{"compound": "(001) Te11Se surface", "space_group": "C2, #5", "system": "5.9-Å-thick slab", "method": "revPBE", "remark": "doubtful: it includes the strain energy of another functional's geometry", "E_surf [J/m^2]": 0.1}
{"compound": "(101) Na2Au surface", "space_group": "I4/mcm, #140", "system": "4.3-Å-thick slab", "method": "vdW-DF-cx", "electron work function [eV]": 2.4}
{"compound": "(110) AgPAsI surface", "space_group": "Pmm2, #25", "system": "11.0-Å-thick slab", "method": "PBE+D3(BJ)", "remark": "doubtful: it includes the strain energy of another functional's geometry", "E_surf [J/m^2]": 0.1}
{"compound": "Na2TaNbO6", "space_group": "R3, #146", "method": "DFT (PBEsol)", "effective mass of electrons [m0]": 0.61}
{"compound": "LaMg2Al3", "space_group": "P6/mmm, #191", "system": "Zn(Mg) defect, substituted fraction x = 1/12", "method": "DFT (PBE)", "density of states N(E) averaged over approximately E_F ± 0.4 eV [states/eV per atom]": 0.447}
{"compound": "SrSi2-type barium disilicide", "method": "PET-MAD-S 1.6 (machine-learned potential)", "bulk modulus K [GPa]": 53, "measured": "BaSi2 (Pnma): bulk modulus 27.9 GPa"}
{"compound": "Y2Sc2AlN5", "space_group": "R3m, #160", "method": "DFT (PBEsol)", "calculated electronic gap between occupied and empty levels [eV]": 0.058}
{"compound": "1T-SnSSe", "system": "two-dimensional structure, 3 layers thick", "method": "PBEsol+D3(BJ)+SOC", "remark": "doubtful", "ionization potential (IP) [eV]": 6.2}
{"compound": "C", "space_group": "Fd-3m", "method": "HSE06@PBE", "calculated E_gap [eV]": 5.3, "measured": "band gap 5.4 eV (diamond, 0 K)"}
{"compound": "In4Sb3As", "space_group": "P-43m, #215", "method": "DFT (PBEsol)", "mixing enthalpy with respect to F-43m InSb and F-43m InAs [meV/atom]": 14.84}
{"compound": "LiAg2Ga", "space_group": "Fm-3m", "method": "DFT (PBE)", "a-axis lattice constant [Å]": 6.375, "calculated density [g/cm³]": 7.497, "average nearest-neighbor distance [Å]": 2.760, "shortest interatomic distance [Å]": 2.760}
{"compound": "HgZnF4", "space_group": "Cmmm", "system": "(100) surface, 7.0 Å film", "method": "PBEsol+D3(BJ)", "E_surf [J/m^2]": 0.6}
{"compound": "TiSnS4", "space_group": "C2/m, #12", "method": "PBE+D3(BJ)", "density of states N(E) averaged over approximately E_F ± 0.2 eV [states/eV per atom]": 0.169}
{"compound": "ScInO3", "space_group": "R3c, #161", "method": "MACE-MPA-0 (machine-learned potential)", "bulk modulus K [GPa]": 162}
{"compound": "RbHInBP2O9", "space_group": "P-1, #2", "method": "DFT (PBE)", "formation energy from the elements [eV/atom]": -2.1}
{"compound": "(10-10) YAl2N3 surface", "space_group": "P-3m1, #164", "system": "8.1-Å-thick slab", "method": "BLYP", "calculated E_gap [eV]": 0.0}
{"compound": "WS2 (tungsten disulphide)", "space_group": "P6_3/mmc, #194", "system": "Bi(S) defect, substituted fraction x = 1/16", "method": "PBE+D3(BJ)", "remark": "doubtful: the moment doesn't fit the electron count, so bands are partly filled on this k-mesh", "total spin moment m_s of the cell [μ_B]": 0.825, "largest single-site spin moment (m_max) [μ_B]": 0.111}
{"compound": "SbVO4", "space_group": "I-4m2, #119", "system": "v(O)^× defect (next to 1 Sb and 2 V), vs. pure elements, 24 atoms/cell", "method": "DFT (PBEsol)", "remark": "doubtful", "ΔE_f [eV]": 3.4}
{"compound": "sudovikovite (platinum diselenide)", "system": "two-dimensional structure, 4 layers thick", "method": "DFT (LDA)", "electron work function [eV]": 5.1}
{"compound": "LiSbO3 (lithium antimonate)", "space_group": "R-3, #148", "system": "(11-20) face, 10.4-Å-thick slab", "method": "hybrid DFT (HSE06)", "calculated E_gap [eV]": 3.9}
{"compound": "WIrO4", "space_group": "Cmmm, #65", "system": "H(i)^× defect, vs. pure elements, 24 atoms/cell", "method": "DFT (PBEsol)", "ΔE_f [eV]": 0.7}
{"compound": "SnGeSb4Te8", "space_group": "P2/m, #10", "method": "rev-vdW-DF2", "a-axis lattice constant [Å]": 7.520, "unit-cell parameter b [Å]": 4.326, "cell length c [Å]": 13.95, "calculated density [g/cm³]": 6.317, "average nearest-neighbor distance [Å]": 3.032, "cell angle beta (conventional cell) [°]": 100.3}
{"compound": "(100) AuSn2Sb2 surface", "space_group": "Aea2, #41", "system": "13.1-Å-thick slab", "method": "DFT (PBE)", "density of states N(E) averaged over approximately E_F ± 0.2 eV [states/eV per atom]": 0.359}
{"compound": "HfSnS4", "space_group": "Imma, #74", "system": "Cr(Sn) defect, substituted fraction x = 1/4", "method": "DFT (PBEsol)", "a-axis lattice constant [Å]": 7.172, "unit-cell parameter b [Å]": 7.212, "cell length c [Å]": 10.20, "average nearest-neighbor distance at the 6-coordinate dopant site [Å]": 2.385, "relative change in volume per atom [%]": -3.846}